formula	space group	case	measured	theory	volume per atom [Å³ per atom]
Cr2OTeI2	Pmm2	-	-	rev-vdW-DF2	25.3
Al2SeS	R3m	R3m order with 17% unlike pairs	-	PBE+D3(BJ)	22.9
copper indium oxide	Cmc2_1	at 2.5 GPa	CuInO2 (R-3m) at ambient pressure: volume 13.60 Å³/atom (diffraction)	PBE	13.7
ZrWO5	Pm	-	-	PBEsol	13.7